Q: What does HSE06, as a correction to r2SCAN+rVV10 give for the (001) surface of CdSb-type zinc monoarsenide (remark: edges about 0.4 eV higher on a face of like energy)?
A: The ionisation energy by HSE06 is 4.81 eV and the electron affinity by HSE06 is 3.90 eV.

Q: What does HSE06, as a correction to r2SCAN+rVV10 give for the (110) surface of zinc-blende cadmium monosulfide?
A: The ionisation energy by HSE06 is 6.66 eV and the electron affinity by HSE06 is 4.52 eV.
In the lab, CdS (P63mc) shows an electron affinity of 4.8 eV (single crystal, photoemission). In the lab, CdS (phase not stated) shows an ionisation energy of 6.7 eV (single crystal, (110) face, 1x1 surface).

Q: What does HSE06, as a correction to r2SCAN+rVV10 give for the (110) surface of zinc-blende CdTe (F-43m)?
A: The ionisation energy by HSE06 is 5.76 eV and the electron affinity by HSE06 is 4.24 eV.
As measured, it has an ionisation energy of 5.8 eV ((110) face). As measured, CdTe (zinc blende, F-43m) has an electron affinity of 4.28 eV (300 K).

Q: What does HSE06, as a correction to r2SCAN+rVV10 give for the (100) surface of O6RuScSr2 (C2/m, #12) (remark: from the mean of two faces 1.8 eV apart; about 1.6 eV more on a face of like energy)?
A: The ionisation energy by HSE06 is 5.39 eV and the electron affinity by HSE06 is 3.35 eV.

Q: What does HSE06, as a correction to r2SCAN+rVV10 give for the (01-12) surface of sodium hexafluorobismuthate (NaBiF6) (R-3, #148)?
A: The ionisation energy by HSE06 is 11.82 eV and the electron affinity by HSE06 at the most stable face is 6.51 eV.

Task: estimate the HSE06, as a correction to r2SCAN+rVV10 result for the (01-12) surface of F6HgSn (R-3, #148).
Answer: ionisation energy by HSE06 10.85 eV and electron affinity by HSE06 at the most stable face 6.32 eV

Task: estimate the HSE06, as a correction to r2SCAN+rVV10 result for the (110) surface of stannite CuZn2GaSe4 (I-42m).
Answer: ionisation energy by HSE06 5.87 eV and electron affinity by HSE06 at the most stable face 4.01 eV

Task: estimate the HSE06, as a correction to r2SCAN+rVV10 result for the (100) surface of neodymium orthovanadate (NdVO4) (I41/amd, #141) (remark: 4f levels left out).
Answer: ionisation energy by HSE06 8.52 eV and electron affinity by HSE06 4.00 eV

Task: estimate the HSE06, as a correction to r2SCAN+rVV10 result for the (001) surface of monoclinic terbium oxide hydroxide (remark: 4f levels left out).
Answer: ionisation energy by HSE06 5.59 eV and electron affinity by HSE06 0.02 eV

Task: estimate the HSE06, as a correction to r2SCAN+rVV10 result for the (010) surface of O4VZr (P2/c, #13) (remark: about 0.5 eV less on a face of like energy).
Answer: ionisation energy by HSE06 7.42 eV and electron affinity by HSE06 5.06 eV

Task: estimate the HSE06, as a correction to r2SCAN+rVV10 result for the (110) surface of chalcopyrite copper aluminium ditelluride (atoms: as cut, against: CdTe).
Answer: ionisation energy by HSE06 5.12 eV and electron affinity by HSE06 2.86 eV

Q: What does HSE06, as a correction to r2SCAN+rVV10 give for the (001) surface of S2Sb (C2/m, #12)?
A: The ionisation energy by HSE06 is 5.40 eV and the electron affinity by HSE06 is 3.77 eV.

Task: estimate the HSE06, as a correction to r2SCAN result for the (0001) surface of tetradymite (Bi2STe2) (against: InP).
Answer: ionisation energy by HSE06 5.60 eV and electron affinity by HSE06 4.59 eV

Task: estimate the HSE06, as a correction to r2SCAN+rVV10 result for the (100) surface of Ga2Ge2O7 (P21/c).
Answer: ionisation energy by HSE06 9.85 eV and electron affinity by HSE06 5.32 eV

Task: estimate the HSE06, as a correction to r2SCAN+rVV10 result for the (001) surface of Ho(OH)2Br (P21/m) (remark: 4f levels left out).
Answer: ionisation energy by HSE06 7.52 eV and electron affinity by HSE06 at the most stable face 2.33 eV

Q: What does HSE06, as a correction to r2SCAN+rVV10 give for the (001) surface of Cu2ZnSiTe4 (I-42m) (remark: about 0.3 eV more on a face of like energy)?
A: The ionisation energy by HSE06 is 4.76 eV and the electron affinity by HSE06 at the most stable face is 3.59 eV.